With DFT-r2SCAN, we obtain for V₂Nb₃Al₁₀Li₅N₂₀ (P2₁) an E_f of -1.3 eV atom⁻¹.
With Boltzmann equation in PET-MAD, on a structure that the potential relaxed and DFT didn't, we obtain for Ru2NbIn (Fm-3m) (temperature: 300) an off-diagonal fraction κOD/κL at 300 K (phonon Boltzmann transport, MLFF) of 1.00 %, a relative weight of the four-phonon channel in the scattering of phonons that carry heat, from MLIP-based Boltzmann transport at 300 K of 10.7 %, a phonon mean-free-path at a normalised accumulated thermal conductivity of 0.5 at 300 K (Peierls–Boltzmann equation, ML interatomic potential) of 28.8 nm, a 300 K lattice thermal conductivity (LTC) along a from the Peierls–Boltzmann equation using a machine-learned potential of 18.75 W m-1 K-1, a bb component of the lattice thermal conductivity tensor at 300 K (BTE with MLIP force constants) of 18.75 W m-1 K-1 and a c-axis lattice thermal conductivity at 300 K from the Boltzmann transport equation with a machine-learned potential of 18.75 W m-1 K-1.
When VBiO4 (Pbcn) is measured, the volume is 13.51 Å³/atom (diffraction). With DFT-r2SCAN, we obtain for VBiO₄ (Cm) an atomic volume of 15 Å3/atom.
Calculations on HfLu₂N₃ (P-3m1) with DFT-r2SCAN yield a density of 12.56 g/cc, a formation energy ΔEcp relative to the most competing phases of 4 meV atom⁻¹, a cohesive energy of 6.95 eV atom⁻¹ and a density of states at the Fermi level of 0.16 per eV per atom.
Calculations on Sc₄SiTe₃ (P2/c) with DFT-r2SCAN yield a density of 5.02 g/cc, a formation energy ΔEcp relative to the most competing phases of 5 meV atom⁻¹, a cohesive energy of 4.69 eV atom⁻¹ and a density of states at the Fermi level of 0.46 per eV per atom.
With DFT-r2SCAN, we obtain for HgGe₂₂P₆H₆ (R-3) a density of 3.92 g/cc, a formation energy ΔEcp relative to the most competing phases of 74 meV atom⁻¹ and a cohesive energy of 3.37 eV atom⁻¹.
With r2SCAN+U, we obtain for Sn₄Cu₃BaO₁₂ (Im-3) a density of 7.11 g/cc and a formation energy ΔEcp relative to the most competing phases of 38 meV atom⁻¹.
Calculations on CdLaPO (R-3m) (temperature: 300) with Boltzmann equation in PET-MAD, on a structure that the potential relaxed and DFT didn't yield an off-diagonal fraction κOD/κL at 300 K (phonon Boltzmann transport, MLFF) of 3.38 %, a relative weight of the four-phonon channel in the scattering of phonons that carry heat, from MLIP-based Boltzmann transport at 300 K of 10.5 %, a phonon mean-free-path at a normalised accumulated thermal conductivity of 0.5 at 300 K (Peierls–Boltzmann equation, ML interatomic potential) of 35.9 nm, a 300 K lattice thermal conductivity (LTC) along a from the Peierls–Boltzmann equation using a machine-learned potential of 4.85 W m-1 K-1, a bb component of the lattice thermal conductivity tensor at 300 K (BTE with MLIP force constants) of 4.85 W m-1 K-1 and a c-axis lattice thermal conductivity at 300 K from the Boltzmann transport equation with a machine-learned potential of 2.92 W m-1 K-1.